[DFT (PBEsol)] AlGaO3 (space group R3c): mean atomic volume = 9 Å³ per atom
[PBE+D3(BJ)] WTaSe4 (space group P-6m2), +1.5% uniaxial strain along [11-20]: mean atomic volume = 21 Å³ per atom
[PET-OMat-S (machine-learned potential)] Ga3Ni5 (space group Cmmm), +3% uniaxial strain along [100]: mean atomic volume = 12 Å³ per atom; vs expt.: unstrained Ga3Ni5 (Cmmm): volume 11.92 Å³/atom (diffraction)
[PBE+D3(BJ)] ordered GaSe0.5S0.5 (space group P-6m2): mean atomic volume = 23 Å³ per atom